DFT results

Crystal & Space group & System & Functional & Remark & Result & measured \\
\hline
InGa7S8 & P3m1 & - & PBE+D3(BJ) & - & theoretical density 4.015 g/cm^3; ⟨d_NN⟩ 2.379 Å; unit-cell edge length a 3.638 Å; c lattice constant 31.01 Å; average S-site bond length (3 nearest neighbors) 2.379 Å & - \\
hcp Ir & P63/mmc & - & DFT (PBEsol) & - & theoretical density 22.56 g/cm^3; ⟨d_NN⟩ 2.707 Å; unit-cell edge length a 2.722 Å; c lattice constant 4.408 Å; average Ir-site bond length (12 nearest neighbors) 2.715 Å & Ir (ccp, Fm-3m): density 22.65 g/cm³ (293 K) \\
ordered Si0.5Ge2.5N4 & I-4 & - & DFT (PBEsol) & - & theoretical density 5.434 g/cm^3; ⟨d_NN⟩ 1.806 Å; unit-cell edge length a 6.770 Å; c lattice constant 6.711 Å; average Si-site bond length (4 nearest neighbors) 1.756 Å & - \\
monteponite (CdO) & - & +1.6% uniaxial strain along [110] & DFT (PBE) & - & theoretical density 7.756 g/cm^3; ⟨d_NN⟩ 2.377 Å; shortest O–neighbor distance in the first coordination shell 2.377 Å; largest O–ligand distance in the first coordination shell 2.405 Å; mean ε_trans -0.536 % & unstrained CdO (rock salt, Fm-3m): density 8.2386 g/cm³ (300 K, X-ray density) \\
HfZrGe2Se8 & C222 & at 4 GPa & DFT (PBEsol) & - & theoretical density 6.689 g/cm^3; ⟨d_NN⟩ 2.591 Å; shortest Zr–neighbor distance in the first coordination shell 2.608 Å; largest Zr–ligand distance in the first coordination shell 2.631 Å; volume strain ε_V -20.25 % & - \\
MoO2 & I4/m & - & DFT (PBE) & - & theoretical density 4.870 g/cm^3; ⟨d_NN⟩ 2.009 Å; unit-cell edge length a 10.45 Å; c lattice constant 3.197 Å; shortest interatomic distance involving Mo 1.988 Å & MoO2 (P21/c): density 6.47 g/cm³ (given as specific gravity) \\
antiperovskite Ca3PbO & - & - & DFT (PBEsol) & - & theoretical density 5.144 g/cm^3; ⟨d_NN⟩ 2.601 Å; unit-cell edge length a 4.804 Å; average Ca-site bond length (2 nearest neighbors) 2.402 Å & a = 4.847 Å (antiperovskite) \\
ordered InSe0.5S0.5 & P-3m1 & - & PBE+D3(BJ) & - & theoretical density 5.071 g/cm^3; ⟨d_NN⟩ 2.598 Å; unit-cell edge length a 3.957 Å; c lattice constant 16.45 Å; average In-site bond length (4 nearest neighbors) 2.647 Å & - \\
MnCoB2 & Pmn21 & - & DFT (PBE) & - & theoretical density 6.994 g/cm^3; ⟨d_NN⟩ 1.968 Å; unit-cell edge length a 3.022 Å; b-axis lattice constant 5.307 Å; c lattice constant 4.012 Å; average Mn-site bond length (7 nearest neighbors) 2.172 Å & - \\
η-Cu2In & P63/mmc & - & DFT (PBEsol) & - & theoretical density 9.119 g/cm^3; ⟨d_NN⟩ 2.570 Å; unit-cell edge length a 4.387 Å; c lattice constant 5.286 Å; Cu-site bond distance averaged over the first neighbor shell 2.784 Å & a = 4.27, c = 5.24 Å (NiAs type) \\
NbC & P-6m2 & - & DFT (PBE) & - & theoretical density 7.495 g/cm^3; ⟨d_NN⟩ 2.276 Å; unit-cell edge length a 3.055 Å; c lattice constant 2.876 Å; average C-site bond length (6 nearest neighbors) 2.276 Å & NbC (face-centred cubic, Fm-3m): density 7.82 g/cm³ \\
MnInO3 & R3m & - & DFT (PBEsol) & not the ground state & theoretical density 6.292 g/cm^3; ⟨d_NN⟩ 1.976 Å; unit-cell edge length a 3.348 Å; c lattice constant 17.76 Å; average Mn-site bond length (5 nearest neighbors) 1.929 Å & - \\
TiSiO4 & Pmn21 & - & DFT (PBEsol) & - & theoretical density 4.256 g/cm^3; ⟨d_NN⟩ 1.824 Å; unit-cell edge length a 2.807 Å; b-axis lattice constant 8.892 Å; c lattice constant 4.375 Å; average Ti-site bond length (6 nearest neighbors) 1.939 Å & - \\
W2O3S3 & Cmmm & - & DFT (PBEsol) & - & theoretical density 5.673 g/cm^3; ⟨d_NN⟩ 2.063 Å; unit-cell edge length a 8.471 Å; b-axis lattice constant 9.337 Å; c lattice constant 3.788 Å; average W-site bond length (3 nearest neighbors) 1.895 Å & - \\
Nb3CrSe6 & P6322 & - & DFT (PBEsol) & - & theoretical density 6.967 g/cm^3; ⟨d_NN⟩ 2.517 Å; unit-cell edge length a 5.955 Å; c lattice constant 12.49 Å; average Cr-site bond length (6 nearest neighbors) 2.489 Å & a = 5.976, c = 12.567 Å (powder X-ray diffraction) \\
ordered Ta0.5Nb0.5P & Pmm2 & - & DFT (PBEsol) & - & theoretical density 8.976 g/cm^3; ⟨d_NN⟩ 2.520 Å; unit-cell edge length a 3.286 Å; b-axis lattice constant 3.319 Å; c lattice constant 5.697 Å; average P-site bond length (6 nearest neighbors) 2.521 Å & - \\
ordered PdGe0.5Si0.5 & P21/m & - & DFT (PBEsol) & - & theoretical density 8.544 g/cm^3; ⟨d_NN⟩ 2.451 Å; unit-cell edge length a 5.640 Å; b-axis lattice constant 3.500 Å; c lattice constant 6.174 Å; lattice parameter β (conventional cell) 90.03 degrees & - \\
pyrite-type MgO2 & - & +1% biaxial strain in the (110) plane & DFT-LDA & - & theoretical density 3.385 g/cm^3; ⟨d_NN⟩ 1.671 Å; shortest O–neighbor distance in the first coordination shell 1.477 Å; largest O–ligand distance in the first coordination shell 1.478 Å; ε_zz (z normal to the (110) plane) -0.642 % & unstrained MgO2 (Pa-3): density 3.3 g/cm³ \\
HfSi & Cmmm & - & DFT (PBE) & - & theoretical density 9.704 g/cm^3; ⟨d_NN⟩ 2.720 Å; unit-cell edge length a 3.896 Å; b-axis lattice constant 4.780 Å; c lattice constant 3.796 Å; average Hf-site bond length (12 nearest neighbors) 2.952 Å & HfSi (Pnma): density 10.28 g/cm³ (X-ray) \\
ZrAl2Ge & Pmm2 & - & DFT (PBE) & - & theoretical density 4.974 g/cm^3; ⟨d_NN⟩ 2.825 Å; unit-cell edge length a 2.977 Å; b-axis lattice constant 5.012 Å; c lattice constant 4.874 Å; average Ge-site bond length (12 nearest neighbors) 2.951 Å & - \\
MgMn6Ga6 & P6/mmm & - & DFT (PBEsol) & doubtful & theoretical density 7.213 g/cm^3; ⟨d_NN⟩ 2.526 Å; unit-cell edge length a 4.973 Å; c lattice constant 8.302 Å; average Mn-site bond length (10 nearest neighbors) 2.517 Å & - \\
zinc-blende GaAs & F-43m & +0.8% uniaxial strain along [110] & DFT (PBE) & - & theoretical density 5.039 g/cm^3; ⟨d_NN⟩ 2.489 Å; shortest As–neighbor distance in the first coordination shell 2.489 Å; largest As–ligand distance in the first coordination shell 2.496 Å; mean ε_trans -0.172 % & unstrained GaAs (zincblende, F-43m): density 5.32 g/cm³ (300 K) \\
HfWSiC & Pmmm & - & DFT (PBE) & - & theoretical density 11.51 g/cm^3; ⟨d_NN⟩ 2.410 Å; unit-cell edge length a 3.342 Å; b-axis lattice constant 3.472 Å; c lattice constant 5.004 Å; average C-site bond length (14 nearest neighbors) 2.896 Å & - \\
Re5As4 & I4/m & - & DFT (PBE) & - & theoretical density 13.34 g/cm^3; ⟨d_NN⟩ 2.519 Å; unit-cell edge length a 8.907 Å; c lattice constant 3.863 Å; Re-site bond distance averaged over the first neighbor shell 2.667 Å & - \\
Ta3C2 & P63/mmc & - & DFT (PBE) & - & theoretical density 14.04 g/cm^3; ⟨d_NN⟩ 2.177 Å; unit-cell edge length a 3.153 Å; c lattice constant 15.57 Å; Ta-site bond distance averaged over the first neighbor shell 2.206 Å & - \\
Ta2O5 & Pbam & - & DFT (PBEsol) & - & theoretical density 6.019 g/cm^3; ⟨d_NN⟩ 1.864 Å; unit-cell edge length a 5.709 Å; b-axis lattice constant 11.95 Å; c lattice constant 3.574 Å; shortest interatomic distance involving Ta 1.821 Å & Ta2O5 (orthorhombic): density 8.02 g/cm³ (theoretical density) \\
WSnS4 & P-6m2 & - & rev-vdW-DF2 & - & theoretical density 5.944 g/cm^3; ⟨d_NN⟩ 2.511 Å; unit-cell edge length a 3.379 Å; c lattice constant 12.17 Å; average Sn-site bond length (6 nearest neighbors) 2.555 Å & - \\
ordered Al0.5In0.5N & P3m1 & - & PBE+D3(BJ) & - & theoretical density 6.590 g/cm^3; ⟨d_NN⟩ 2.161 Å; unit-cell edge length a 3.048 Å; c lattice constant 15.96 Å; average In-site bond length (3 nearest neighbors) 2.295 Å & - \\
Pb3VN3 & Cmcm & - & DFT (PBEsol) & - & theoretical density 9.358 g/cm^3; ⟨d_NN⟩ 2.092 Å; unit-cell edge length a 8.612 Å; b-axis lattice constant 10.94 Å; c lattice constant 5.382 Å; average Pb-site bond length (5 nearest neighbors) 2.747 Å & - \\
L12 MnPt3 & - & - & DFT (PBE) & - & theoretical density 17.55 g/cm^3; ⟨d_NN⟩ 2.777 Å; unit-cell edge length a 3.927 Å; average Pt-site bond length (12 nearest neighbors) 2.777 Å & a = 3.9 Å (diffraction) \\
HfSnO4 & I41/amd & - & DFT (PBEsol) & - & theoretical density 7.785 g/cm^3; ⟨d_NN⟩ 1.967 Å; unit-cell edge length a 6.734 Å; c lattice constant 6.795 Å; average Sn-site bond length (4 nearest neighbors) 1.942 Å & - \\
TiSi3O8 & P3 & - & DFT (PBEsol) & - & theoretical density 2.049 g/cm^3; ⟨d_NN⟩ 1.643 Å; unit-cell edge length a 5.214 Å; c lattice constant 8.952 Å & - \\